Calculated properties

tetragonal In4 Sc4 Y5(101) slab [I4/m, No. 87], t_film = 13.2 Å | r²SCAN | work function 3.17 eV
tetragonal Cu2 In1 Sc2 [P4/mbm, No. 127] | AM05 (remark: doubtful: the k-mesh, or the interpolation on it, may be too coarse) | density of states within about 0.4 eV of the Fermi energy 0.714 states/eV per atom
GaSe [P-6m2] | HSE06+D3(BJ) | calculated widest band gap in the vicinity of the Fermi level 1.811 eV | calculated HOMO-LUMO gap 1.811 eV [lab value: band gap 2.0 eV (300 K)]
rhombohedral As1 Cd1 Cs2 K2 P1 [R3m, No. 160] | WC | heat of formation -0.47 eV atom⁻¹
Rh8 Ru1, (100)-oriented slab, parent-cubic {110} orientation, thickness of about 8 Å, with replacement of the outermost rhodium by nickel | r²SCAN (remark: doubtful) | work function 4.57 eV
Sr3Mg3Ga8 [C2/m], neutral Sr vacancy (site 1 of 2), 28-atom cell | HSE | density of states within about 0.4 eV of the Fermi energy 0.265 states/eV per atom
half-Heusler ZrRuSb(110) slab, t_film = 6.6 Å | GGA-PBEsol | surface energy σ 1.60 J m⁻²
monoclinic Al1 As2 Ga2 P1 [Cm, No. 8] | HSE | calculated widest band gap in the vicinity of the Fermi level 2.065 eV | calculated HOMO-LUMO gap 2.065 eV
monoclinic Al1 Bi1 O3 [C2/m, No. 12] | SevenNet-0 (machine-learned potential) | heat of formation -2.10 eV atom⁻¹
monoclinic Hf1 S8 Sn2 Zr1 [C2/m, No. 12] | mBJ | direction-averaged hole mass mh (harmonic mean) 0.928 mₑ
orthorhombic Ba3 Cl2 Si1(100) slab [Immm, No. 71], t_film = 9.4 Å | GGA-PBEsol | surface energy σ 0.53 J m⁻²
tetragonal Cu2 In1 Mn1 Se4 [I-42m, No. 121], zinc atom occupying an indium lattice site (Zn_{In}), 1 out of 4 | GGA-PBEsol | energy of substitution 0.17 eV